Task: estimate the PET-OMat-S (machine-learned potential) result for TiVSi4 (Amm2) (+3% uniaxial strain along [001]).
Answer: mean atomic volume 14.0 Å³ per atom

Task: estimate the PBE result for Mg3ZnO4 (Pm-3m) (+1% uniaxial strain along [110]).
Answer: mean atomic volume 9.8 Å³ per atom

Q: What does PET-OMAD-S (machine-learned potential) give for Hf3Zr2N5 (Immm)?
A: The mean atomic volume is 11.5 Å³ per atom.

Experimentally, unstrained GaP (F-43m) has a volume of 20.24 Å³/atom (diffraction).
Q: What does GFN1-xTB (tight binding) give for 2H-gallium phosphide (+1.5% uniaxial strain along [1-100])?
A: The mean atomic volume is 22.7 Å³ per atom.

Task: estimate the MACE-MPA-0+D3(BJ) (machine-learned potential) result for CsInO2 (P6_3/mmc) (at 8 GPa).
Answer: mean atomic volume 16.0 Å³ per atom

In experiments on Cs2TiF6 (P-3m1), the volume is 18.59 Å³/atom (295 K, diffraction).
Q: What does LDA give for Cs2TiF6 (cesium hexafluorotitanate) (P-3m1)?
A: The mean atomic volume is 16.6 Å³ per atom.

Q: What does PBEsol give for Pt2Ni5 (R-3m) (spins ferromagnetic)?
A: The mean atomic volume is 12.0 Å³ per atom.

Q: What does PET-OMat-S (machine-learned potential) give for In2YAl3N6 (Cm) (-1% biaxial strain in the (001) plane)?
A: The mean atomic volume is 13.3 Å³ per atom.

Q: What does EAM (force field) give for Mo3Ag (P2/m)?
A: The mean atomic volume is 16.3 Å³ per atom.

Q: What does AM05 give for Cs2InBiF6 (Fm-3m)?
A: The mean atomic volume is 23.2 Å³ per atom.

Experimentally, Si2N2O (Cmc21) has a volume of 11.76 Å³/atom (diffraction).
Q: What does MACE-MPA-0 (machine-learned potential) give for Si2N2O (Cmc21)?
A: The mean atomic volume is 12.2 Å³ per atom.

Q: What does SevenNet-0 (machine-learned potential) give for ordered Ba0.5Sr0.5ZrO3 (Amm2) (+2.4% uniaxial strain along [001])?
A: The mean atomic volume is 15.3 Å³ per atom.

Q: What does GFN1-xTB (tight binding) give for PbSi4C3Ge2 (P3m1)?
A: The mean atomic volume is 16.1 Å³ per atom.

Task: estimate the LDA result for Hg2STe (R3m).
Answer: mean atomic volume 29.0 Å³ per atom

Q: What does PBE give for BaZrAu4Al4 (P4mm)?
A: The mean atomic volume is 20.7 Å³ per atom.

Task: estimate the PBE result for Cd4HgZnS6 (Cm) (at 4 GPa).
Answer: mean atomic volume 23.6 Å³ per atom

Q: What does PBEsol give for Co2NiAg (Pmm2)?
A: The mean atomic volume is 12.0 Å³ per atom.

Task: estimate the PBEsol result for ZrTaSi2 (P4/mmm).
Answer: mean atomic volume 17.7 Å³ per atom

Q: What does LDA give for Ge2SbInS5 (P3m1)?
A: The mean atomic volume is 20.5 Å³ per atom.

Task: estimate the PBEsol result for Mg3S2Se (P3m1).
Answer: mean atomic volume 23.7 Å³ per atom

Task: estimate the LDA result for B1 barium oxide.
Answer: mean atomic volume 20.3 Å³ per atom

In experiments on YSb (Fm-3m), the volume is 29.28 Å³/atom (diffraction).
Task: estimate the MACE-MPA-0 (machine-learned potential) result for NaCl-type yttrium antimonide.
Answer: mean atomic volume 30.1 Å³ per atom

Q: What does MEAM (force field) give for Mn3Fe3Ni4 (P4/mmm) (+2.4% uniaxial strain along [110])?
A: The mean atomic volume is 11.7 Å³ per atom.

Task: estimate the PBE result for TiMoN2 (P3m1).
Answer: mean atomic volume 10.0 Å³ per atom

Q: What does PBE give for NiPb2 (Pnnm)?
A: The mean atomic volume is 24.4 Å³ per atom.

Q: What does PET-OMat-S (machine-learned potential) give for MnFeNi2 (Pmmm) (+2% biaxial strain in the (001) plane) (remark: doubtful: it relaxed to a cell whose proportions differ from the given one's by over 8%)?
A: The mean atomic volume is 12.0 Å³ per atom.

Measurements on Y (P63/mmc) find a volume of 33.18 Å³/atom (diffraction).
Q: What does PBE give for hexagonal close-packed yttrium?
A: The mean atomic volume is 32.7 Å³ per atom.

Q: What does PBE give for ordered Ge0.5Si2.5N4 (R-3m) (+0.8% biaxial strain in the (0001) plane)?
A: The mean atomic volume is 8.9 Å³ per atom.

Task: estimate the PET-OMat-S (machine-learned potential) result for Ru7Ni (P4/mmm).
Answer: mean atomic volume 13.9 Å³ per atom

Experiment gives BaMg2Bi2 (P-3m1) a volume of 33.63 Å³/atom (diffraction).
Task: estimate the LDA result for BaMg2Bi2 (P-3m1).
Answer: mean atomic volume 32.6 Å³ per atom

Q: What does PBE give for ZrTaSe2Te2 (P2/m)?
A: The mean atomic volume is 28.6 Å³ per atom.

Q: What does PBEsol give for ordered Si0.5Ge2.5N4 (Pm)?
A: The mean atomic volume is 12.0 Å³ per atom.